DFT results

Compound, Space group, System, Functional, Remark, Result, experimental value
Mg2CuAlS4, I-42m, -, PBE0, -, calculated band gap 4.19 eV, -
Al4Ti3O12, R-3, -, DD-RSH-CAM, -, calculated band gap 5.54 eV, -
ordered Sn1.5Ge3.5Pb3, R3m, -, r2SCAN, -, atomic volume 32.0 Å³/atom, -
In3PAsSb, Pm, -1.2% [100] uniaxial strain, SOGGA, -, R at 589 nm 40.66 %; refractive index n (λ = 589 nm) 3.870; refractive index n (λ = 193 nm) 0.856; extinction coefficient k at 193 nm 2.202, -
Ca2FeN2, C2/m, -, MS0, not the ground state, magnetic moment per atom 0.40 Bohr magnetons per atom, -
gadolinium niobate, I41/a, +1.2% isotropic strain within the (001) plane, PBEsol, -, atomic volume 12.7 Å³/atom, -
NiRuF6, P312, -2% [1-100] uniaxial strain, r2SCAN, -, density of electronic states g(E) within roughly 0.2 eV on either side of the Fermi level 0.620 states/eV per atom; spin polarization around the Fermi energy -100 %; largest local magnetic moment (spin contribution) 1.770 μB; elastic strain energy 1.457 meV atom⁻¹; stress along the uniaxial loading direction (positive for tension) -1.695 GPa, -
rutile-type copper(II) fluoride, P42/mnm, -, mTASK, not the ground state, magnetic moment per atom 0.00 Bohr magnetons per atom, -
carbon dioxide, P42/mnm, pressure: 4 GPa, rev-vdW-DF2, doubtful: two programs disagree under rev-vdW-DF2, conduction-band effective mass 0.82 m_e, -
MnFeGe2, P4/mmm, -, MACE-MPA-0 (machine-learned potential), -, atomic volume 12.1 Å³/atom, -
Y5Ge2O12, C2/m, "-3.6% strain along the [100] axis, no transverse cell relaxation", PBEsol, -, calculated band gap 0.00 eV, -
Ti2GeN, R-3m, -, r2SCAN, -, density of electronic states g(E) within roughly 0.2 eV on either side of the Fermi level 0.614 states/eV per atom; average Fermi velocity 4.130 10⁵ m/s, -
ordered Hg0.6Zn0.4S, I-4m2, +1% [001] uniaxial strain, HSE06, -, average transverse strain -0.406 %, -
spinel magnesium scandium sulfide, -, +3% [001] uniaxial strain, PBE0, -, calculated min. direct gap 3.291 eV, "unstrained MgSc2S4 (Fd-3m): band gap 3.0 eV (powder, 300 K, optical)"
Mo4Cu3, Fmmm, -, r2SCAN, -, lattice constant a 3.392 Å; lattice parameter b 3.899 Å; lattice parameter c 29.45 Å; crystallographic density D_x 9.794 g/cm³; avg. NN distance r_NN 2.584 Å; shortest Mo–X distance (X in the first shell) 2.584 Å, -
CaMg6Lu, P-6m2, -, PBEsol+U, -, elastic stiffness constant C33 80.75 GPa; elastic stiffness constant C44 20.05 GPa; VRH Poisson's ratio 0.314; v_L (polycrystal) 4.365 km s⁻¹; aggregate shear-wave velocity V_S 2.274 km s⁻¹; θ_D from the mean sound velocity 259.7 K, -
BaRu2Ge2, Fddd, -, PBEsol, -, atomic volume 21.0 Å³/atom, -
C6H4ClNO, P21, +2% isotropic strain within the (100) plane, r²SCAN+D3(BJ), doubtful, conduction-band effective mass 4.32 m_e, -
Au2CuAgIn4Te8, Amm2, "+3% biaxial strain parallel to (001), zero out-of-plane strain", r2SCAN, -, elastic strain energy 16.76 meV atom⁻¹; average of the two in-plane principal stresses (tension taken as positive) 2.610 GPa, -
ordered Cs0.5Rb0.5KPtTe2, C2, +0.5% isotropic strain within the (010) plane, HSE06, -, calculated min. direct gap 2.140 eV; elastic strain energy 0.372 meV atom⁻¹; average of the two in-plane principal stresses (tension taken as positive) 0.334 GPa, -
Hf2TiTe6, C2/m, -, rev-vdW-DF2, -, ΔH_f -0.76 eV/atom, -
KTlCdSnSe4, I222, -, OFR2, doubtful, harmonic mean of the directional hole effective masses 1.256 m_e, -
C5N4, R3c, pressure: 3 GPa, PBEsol+D3(BJ), doubtful, harmonic mean of the directional hole effective masses 2.302 m_e, -
PdSiTe, Pca21, +3% biaxial strain in the (100) plane, HSE06, -, calculated band gap 0.00 eV, -